Mn3(PO4)2 (P21/c): theory against experiment

Volume: lab: 12.00 Å³/atom (diffraction) | calculated: DFT-HSE06 12.36 Å³/atom; PBE+U 12.55 Å³/atom; r²SCAN+U 12.08 Å³/atom; r²SCAN+rVV10 11.78 Å³/atom